Computed values

[PET-OMAD-S+D3(BJ) (machine-learned potential)] ordered InSe0.5S0.5 (R3m, No. 160): bulk modulus = 36 GPa
[PET-OMat-S (machine-learned potential)] CoPdSi2 (P21, No. 4): bulk modulus = 182 GPa
[DFT-PBE] zinc-blende InAs (F-43m): bulk modulus = 49 GPa [measured: bulk modulus 57.9 GPa (from measured elastic constants)]
[PET-OMAD-S (machine-learned potential)] Si5Ge3 (P-43m): bulk modulus = 80 GPa
[GFN1-xTB (tight binding)] Ti6CN5 (C2/m): bulk modulus = 242 GPa
[MACE-MPA-0 (machine-learned potential)] Ba2HfTaO6 (P4/mmm, No. 123): bulk modulus = 156 GPa
[SevenNet-l3i5 (machine-learned potential)] BaGaO2F (P4/mmm, No. 123): bulk modulus = 120 GPa
[PET-OMat-S (machine-learned potential)] Mg3Zn2CdTe6 (P31m, No. 157): bulk modulus = 36 GPa
[PET-MAD-S 1.6 (machine-learned potential)] ZrTiNb2N4 (C2/m, No. 12): bulk modulus = 243 GPa
[SevenNet-0 (machine-learned potential)] NbMo2 (Fmmm, No. 69): bulk modulus = 216 GPa
[DFT (r2SCAN)] CuAu-ordered Ga2AsP (P-4m2): bulk modulus = 82 GPa
[MACE-MPA-0 (machine-learned potential)] Hf3C2N (I4/mmm, No. 139): bulk modulus = 296 GPa
[DFT (LDA)] MoGeSi (I4mm): bulk modulus = 205 GPa
[MACE-MPA-0 (machine-learned potential)] BaAgCuO2 (C2/c): bulk modulus = 51 GPa
[MACE-MPA-0 (machine-learned potential)] Ba2SnTiO6 (P4/mmm, No. 123): bulk modulus = 146 GPa
[MACE-MPA-0 (machine-learned potential)] Ta3SeS3 (Cm, No. 8): bulk modulus = 116 GPa
[SevenNet-0 (machine-learned potential)] CdZn5S6 (P3m1, No. 156): bulk modulus = 66 GPa
[PET-OMat-S (machine-learned potential)] beta-cobalt: bulk modulus = 169 GPa [measured: bulk modulus 187 GPa (fcc)]
[MACE-MPA-0+D3(BJ) (machine-learned potential)] Ti2Pt2GeSi (R3m, No. 160): bulk modulus = 185 GPa
[MACE-MPA-0 (machine-learned potential)] cesium tin(IV) iodide (Fm-3m, No. 225): bulk modulus = 9 GPa
[PET-OMat-S (machine-learned potential)] Li4Zn4As3P (P-43m, No. 215): bulk modulus = 65 GPa
[DFT-PBEsol] NbCoPb (F-43m, No. 216): bulk modulus = 160 GPa
[PET-OMat-S+D3(BJ) (machine-learned potential)] MnBiSbTe4 (R3m, No. 160): bulk modulus = 38 GPa
[MACE-MPA-0 (machine-learned potential)] ordered AlSb0.75As0.25 (P-43m, No. 215): bulk modulus = 56 GPa
[PET-OMat-S+D3(BJ) (machine-learned potential)] Sc3In2AlN6 (P2/m): bulk modulus = 194 GPa
[PET-OMAD-S (machine-learned potential)] ordered Zn0.25Cd0.75Te (Pm-3m, No. 221): bulk modulus = 60 GPa
[DFT-PBE] LiAg3O2 (R-3m, No. 166): bulk modulus = 66 GPa
[PET-OMAD-S (machine-learned potential)] ordered ZrSi0.5Ge0.5 (P21/m, No. 11): bulk modulus = 131 GPa
[PET-MAD-S 1.6 (machine-learned potential)] Mg2Cd4Te5S (Cm, No. 8): bulk modulus = 40 GPa
[PET-OMAD-S (machine-learned potential)] SnSi2Ge3 (P3m1, No. 156): bulk modulus = 64 GPa
[PET-MAD-S 1.6 (machine-learned potential)] Sc2Ga4YAlN8 (I-4m2, No. 119): bulk modulus = 160 GPa
[DFT-PBEsol] YCu (Pm-3m): bulk modulus = 78 GPa [measured: bulk modulus 70.5 GPa (single crystal, from single-crystal elastic constants)]